Computed values

orthorhombic MoP (Pnma)
functional: PBE
volume: 15 Å³ per atom
lab value: MoP (P-6m2): volume = 14.35 Å³/atom (diffraction)

Ba2TiSnO6 (P4/mmm), -1% biaxial strain in the (110) plane
functional: MACE-MPA-0 (machine-learned potential)
volume: 14 Å³ per atom

orthorhombic GeSi2O6 (C222)
functional: PET-OMAD-S+D3(BJ) (machine-learned potential)
volume: 15 Å³ per atom

rhombohedral Al5PAs4 (R3m), under biaxial strain of -0.5% in the (0001) plane
functional: PBEsol
volume: 22 Å³ per atom

V6GaSi (Pm-3), -1.5% biaxial strain in the (001) plane
functional: PBE
volume: 13 Å³ per atom

ZrGeO4 (I-4m2)
functional: rigid-ion Morse (force field)
remark: doubtful: it relaxed to a cell whose proportions differ from the given one's by over 8%
volume: 12 Å³ per atom
lab value: ZrGeO4 (I41/a): volume = 10.41 Å³/atom (diffraction)

tetragonal CdZnTe2 (P-4m2), under biaxial strain of -1.2% in the (110) plane
functional: PBE
volume: 32 Å³ per atom

GaAlP2 (R3m)
functional: LDA
volume: 20 Å³ per atom

cubic La2ScAlO6 (Fm-3m)
functional: PBEsol
volume: 12 Å³ per atom

trigonal MgZnSe2 (P3m1)
functional: LDA
volume: 24 Å³ per atom

monoclinic In3PAsSb (Cm), under uniaxial strain of +1.5% in the [100] direction
functional: PBEsol
volume: 29 Å³ per atom

orthorhombic HfZrGe2O8 (Pmmm), under biaxial strain of +1% in the (001) plane
functional: PET-OMAD-S+D3(BJ) (machine-learned potential)
volume: 11 Å³ per atom